First-principles data

Calculations on Ca2TaTiO6 (R3) (on the lattice of Ca2TaPbO6) with DFT-PBEsol yield a mean distance to the nearest neighbour of 2.087 Å and a mean distance from the Ti site to its 6 nearest neighbours of 2.139 Å.
When unstrained KTlO (C2/m) is measured, the volume is 23.41 Å³/atom (diffraction). With vdW-DF, we obtain for KTlO (C2/m) (+0.8% uniaxial strain along [100]) a volume of 26 Å³/atom.